Simulation summary

| Crystal | Space group | System | Theory | Remark | Result | expt. |
|---|---|---|---|---|---|---|
| Cd3 Mg1 Te6 Zn2 | P3m1, No. 156 | - | PET-OMAD-S+D3(BJ) (machine-learned potential) | - | modulus of rigidity (Hill average) 14.00 GPa; Hill-averaged Young's modulus 38.11 GPa; elastic tensor component C11 63.87 GPa; elastic tensor component C12 37.17 GPa; elastic tensor component C13 32.18 GPa; elastic tensor component C33 81.48 GPa | - |
| Hf1 S1 Se2 Ta1 Te1 | Pm, No. 6 | - | MVS | - | density of electronic states g(E) within roughly 0.4 eV on either side of the Fermi level 0.413 states/eV per atom | - |
| Ir1 Rh3 | P63/mmc, No. 194 | - | r2SCAN-L | doubtful: it includes the strain energy of another functional's geometry | enthalpy of formation 0.05 eV atom⁻¹ | - |
| Ba3 Ni1 O4 | R-3c, No. 167 | under biaxial strain of -0.5% in the (0001) plane | PBEsol | - | maximum local spin moment 1.242 μ_B; strain energy 0.576 meV atom⁻¹; avg. in-plane stress (+ = tension) -0.898 GPa | - |
| CTe2 (carbon ditelluride) | Pbcn, No. 60 | under biaxial strain of -0.8% in the (001) plane | HSE06+D3 | doubtful | electron band mass 0.72 mₑ | - |
| Cd1 Na2 S1 Se3 Sn1 | Cm, No. 8 | - | r2SCAN | - | calculated band gap 1.34 eV | - |
| O3 Pt1 Sr1 | P6322, No. 182 | - | r2SCAN | doubtful: the result may have an error that comes from the set-up or the analysis | electron band mass 1.59 mₑ | - |
| Hf1 Te1 | P4/nmm, No. 129 | under biaxial strain of +3.6% in the (001) plane, other dimensions fixed | HISS | - | calculated band gap 0.00 eV | - |
| Cu1 Mo8 | I4/mmm, No. 139 | lattice fixed to that of TiMo8 | PBEsol | - | elastic tensor component C33 410.0 GPa; elastic tensor component C44 87.00 GPa; ν_VRH 0.346; polycrystalline longitudinal sound velocity 5.851 km/s; polycrystalline shear wave velocity 2.835 km/s; Debye temperature from elastic constants 382.1 K | - |
| Al1 Ru1 Ta1 | Pmma, No. 51 | - | HSE06 | - | softest optical mode frequency at q = 0 (negative if unstable) 61.87 1/cm | - |
| Ge2 Li1 P3 | Cc, No. 9 | - | PET-MAD-S 1.6 (machine-learned potential) | - | atomic volume 20.4 A^3/atom | - |
| Fe2 Mn2 Ni3 Pt1 | I4mm, No. 107 | - | PET-OMat-S (machine-learned potential) | - | atomic volume 12.4 A^3/atom | - |
| ScPt3Ge | P4mm | on the lattice of YPt3Ge | MACE-MPA-0 (machine-learned potential) | - | elastic tensor component C44 11.40 GPa; ν_VRH 0.388; polycrystalline longitudinal sound velocity 3.394 km/s; polycrystalline shear wave velocity 1.453 km/s; Debye temperature from elastic constants 184.2 K | - |
| niobium gallium carbide MAX phase | - | uniaxially strained by +2.4% along [11-20], zero transverse strain | r2SCAN | - | average nearest-neighbor distance ⟨dNN⟩ 2.348 Å; d_min(C–first shell) 2.183 Å; maximum distance from C to its first-shell neighbors 2.206 Å | - |
| Hf4 Mo1 Pb2 W1 | P4/mmm, No. 123 | under biaxial strain of +3% in the (100) plane | MACE-MPA-0 (machine-learned potential) | - | atomic volume 21.4 A^3/atom | - |
| As1 Cs1 Na2 | R-3m, No. 166 | - | r2SCAN | - | atomic volume 34.3 A^3/atom | - |
| Co2 Fe4 Ge1 Si1 | P-4m2, No. 115 | - | PBEsol | - | net magnetization 1.23 μ_B/atom | - |
| Cr1 F6 Hf1 | I4/mmm, No. 139 | ferromagnetic (001) planes stacked antiferromagnetically | PBEsol+U | - | calculated band gap 2.28 eV | - |
| GdOCl (gadolinium oxychloride) | P4/nmm, No. 129 | - | PBEsol | - | enthalpy of formation -3.18 eV atom⁻¹ | formation enthalpy = -980.7 kJ/mol (powder, average of published experimental values) |
| La1 Mn1 Sb2 | P4/nmm, No. 129 | - | PBEsol+SOC | - | density of electronic states g(E) within roughly 0.2 eV on either side of the Fermi level 0.871 states/eV per atom; maximum local spin moment 3.592 μ_B; maximum absolute m_orb over all atomic sites 0.052 μ_B | - |
| La2Cu2Au3 | C2/m | at 3 GPa | PBEsol | - | 589 nm reflectivity 54.65 %; index of refraction n for 589 nm light 2.586; optical extinction coefficient at a wavelength of 589 nm 3.155; index of refraction n for 193 nm light 1.397; optical extinction coefficient at a wavelength of 193 nm 2.002 | - |
| Ga8 Pb1 | I4/mmm, No. 139 | - | PBEsol | doubtful | density of electronic states g(E) within roughly 0.2 eV on either side of the Fermi level 0.403 states/eV per atom | - |
| Mo3 Ti4 | C2/m, No. 12 | - | HSE06 | - | density of electronic states g(E) within roughly 0.2 eV on either side of the Fermi level 0.803 states/eV per atom | - |
| C14H8S2 | P21/c, No. 14 | - | DD-r2SCANH | - | calculated band gap 4.52 eV | optical gap = 3.25 eV (powder, absorption edge in diffuse reflectance) |